Calculated properties

ordered Mg₀.₅Cd₀.₅ZnSiO₄ (space group C2) was studied in HSE06 hybrid DFT, where its calculated bandgap equals 4.4 eV.
HfO₂ (space group P4₂/nmc) was studied in HSE06@PBE, where its calculated bandgap equals 6.4 eV. Experimentally, HfO2 (phase not stated) has a band gap of 5.6 eV.
ordered Cs₀.₇₅K₀.₂₅Br (space group Im3̄m) was studied in DFT (PBE), where its calculated bandgap equals 3.9 eV.
A sheet of tetradymite-type Sb2SeTe2 (space group R-3m) (3 layers) was studied in HSE06 hybrid DFT, where its calculated bandgap equals 0.4 eV. Experiment gives bulk Sb2SeTe2 (R-3m) a band gap of 0.34 eV (296 K, optical transmission).
Within PBE0@PBE, the (11-20) surface of wurtzite CdS (space group P63mc) (4.2 Å film) is found to have a calculated bandgap of 4.0 eV. Experimentally, bulk CdS (greenockite, P63mc) has a band gap of 2.4 eV.
1T-FeCl2 (space group P-3m1) was studied in LDA (VWN), where its calculated bandgap equals 0.0 eV.
Within HSE06@PBE, a sheet of MoSeTe (space group P63mc) (2 layers) is found to have a calculated bandgap of 1.2 eV.
A two-dimensional structure of ordered Hf₀.₅Zr₀.₅Se₂ (space group P2/c) (1-layer-thick film) was studied in HSE06@PBE, where its calculated bandgap equals 1.4 eV.